Computed values

## Al2 As2 In1 Sb1 (Cm), on the lattice of InAl2P2Sb
r²SCAN+SOC results
computed direct band gap: 1.532 eV

## Cl1 La1 O4 Sb2 (P4/mmm)
N12 results
computed direct band gap: 1.784 eV

## C16H10ZnN4O2 (P-1), +1.2% uniaxial strain along [100]
HSE06+D3 results
computed direct band gap: 3.542 eV
strain energy Es: -0.054 meV/atom
uniaxial tensile stress (negative in compression): 0.025 GPa

## La1 Nb1 S4 (I41/a), on the lattice of LaVS4
HSE06 results
computed direct band gap: 2.148 eV

## Ba2GeTe3 (P-3m1)
r²SCAN0 results
computed direct band gap: 2.695 eV

## H6 Mo1 Zn1 (R-3m)
r2SCAN results
computed direct band gap: 0.747 eV

## silver cyanide (R3m), -1% biaxial strain in the (11-20) plane
HSE06+D3 results
computed direct band gap: 5.130 eV
harmonic average of the effective mass of holes over crystal directions: 1.505 mₑ
strain energy Es: 2.608 meV/atom
half-trace of the in-plane stress tensor (compression negative): -2.004 GPa

## Pb3 S1 Se3 Zn1 (Amm2), at 1.5 GPa
M11 results
computed direct band gap: 5.064 eV

## C8H8BrNO2 (P21), at 2 GPa
HSE06+D3(BJ) results
computed direct band gap: 3.545 eV

## Al2 Ga2 N1 P3 (P3m1)
r2SCAN results
computed direct band gap: 0.578 eV

## CaIrO3-type alumina
HSE06 results
computed direct band gap: 6.512 eV
expt.: Al2O3 (corundum, R-3c): band gap 9.1 eV (300 K, normal-incidence specular reflectance)

## Hf1 Mo4 O16 Zr1 (Pm), +0.8% biaxial strain in the (001) plane
WC results
computed direct band gap: 3.252 eV

## silica (I41/amd)
HSE06 results
computed direct band gap: 9.257 eV
total energy with respect to the C2/m structure: 10.22 meV/atom
expt.: SiO2 (P42/mnm): optical gap 8.75 eV (single crystal, 290 K, optical absorption threshold)

## As1 Cl1 Te1 (C2/m)
evGW0@r²SCAN results
computed direct band gap: 1.863 eV

## In2 Mg2 O5 (P-3m1)
rev-vdW-DF2 results
computed direct band gap: 1.919 eV

## Mg2BeZn2Te5 (I-4m2)
MN15 results
computed direct band gap: 3.797 eV